Computed values

tetragonal NaBeP in P4/nmm was studied in HSEsol, where its atomic volume equals 15.4 A^3/atom. orthorhombic Rb₃Cu₂Cl₇ in Ccce was studied in HSE06, where its atomic volume equals 28.3 A^3/atom. Experiment gives it a volume of 26.95 Å³/atom (diffraction). Within PBE, orthorhombic LuCoAl₂ in Cmcm is found to have an atomic volume of 17.0 A^3/atom. monoclinic Tl₂ZrSe₃ in P2₁/m was studied in r2SCAN+rVV10, where its atomic volume equals 27.9 A^3/atom. tetragonal YRh₂Ga₂ in I4/mmm was studied in r2SCAN, where its atomic volume equals 17.6 A^3/atom. monoclinic AuIrF₇ in C2/c was studied in PBE, where its atomic volume equals 22.4 A^3/atom. hexagonal NaBaPdH₃ in P6₃/mmc was studied in r2SCAN, where its atomic volume equals 16.1 A^3/atom. Within r2SCAN, MnRhSn in P63/mmc is found to have an atomic volume of 16.6 A^3/atom. cubic KScPdSn in F-43m was studied in r2SCAN, where its atomic volume equals 21.2 A^3/atom. SrMnO4 in I41/amd was studied in r2SCAN, where its atomic volume equals 15.3 A^3/atom. monoclinic CdZnCl₄ in P2/m was studied in HSE06+D3, where its atomic volume equals 24.6 A^3/atom. Within r2SCAN, tetragonal TiNiAs in P4/nmm is found to have an atomic volume of 13.8 A^3/atom. Within PBE, RbLiBeCl4 in I222 is found to have an atomic volume of 28.2 A^3/atom. POF3 in P-3m1 was studied in PBE+D3, where its atomic volume equals 15.8 A^3/atom. tetragonal germania (GeO₂) in P4₁2₁2 was studied in r2SCAN+rVV10, where its atomic volume equals 14.0 A^3/atom. When GeO2 (P42/mnm) is measured, the volume is 9.26 Å³/atom (diffraction). Within PBE, orthorhombic NiWN₂ in Cmcm is found to have an atomic volume of 9.6 A^3/atom. Within r2SCAN, monoclinic CuInO(AsO₄) in C2/c is found to have an atomic volume of 12.7 A^3/atom. Within r2SCAN+U, CaCu2MnO6 in C2/m is found to have an atomic volume of 11.8 A^3/atom. trigonal VReCl₆ in P-31m was studied in r2SCANh, where its atomic volume equals 26.2 A^3/atom. Within PBE, hexagonal Sc₂Ni₃Ge in P6₃/mmc is found to have an atomic volume of 14.4 A^3/atom. Within r2SCAN+U, orthorhombic manganese orthovanadate (Mn₃V₂O₈) in Cmce is found to have an atomic volume of 11.9 A^3/atom. When it is measured, the volume is 11.99 Å³/atom (diffraction). Within r2SCAN, orthorhombic RbSrPt₄ in Cmmm is found to have an atomic volume of 22.7 A^3/atom. Ba2AsO in I4/m was studied in r2SCAN+rVV10, where its atomic volume equals 27.7 A^3/atom. tetragonal SrAu₂S₂ in I4₁/amd was studied in r2SCAN+rVV10, where its atomic volume equals 23.7 A^3/atom. Within r2SCAN+rVV10, orthorhombic Y(BH₄)Br₂ in I222 is found to have an atomic volume of 16.6 A^3/atom. Within HSE06, monoclinic Lu₂TaO₅(OH) in Pc is found to have an atomic volume of 11.5 A^3/atom. hexagonal Sc₃Hf in P-6m2 was studied in PBE, where its atomic volume equals 24.0 A^3/atom. Within r2SCAN, rhombohedral CsLaCdTe₃ in R3m is found to have an atomic volume of 41.0 A^3/atom. In the lab, CsLaCdTe3 (Cmcm) shows a volume of 39.28 Å³/atom (293 K, diffraction). tetragonal Cs₂PtO₄ in I4/mmm was studied in r2SCAN+rVV10, where its atomic volume equals 24.4 A^3/atom. Within r2SCAN, rhombohedral PdPt₂Ag in R-3m is found to have an atomic volume of 15.6 A^3/atom. monoclinic TiVBr₄F₂ in P2/c was studied in r2SCAN+U+rVV10, where its atomic volume equals 23.0 A^3/atom. Within r2SCAN, GeSi2As in P-3m1 is found to have an atomic volume of 22.6 A^3/atom.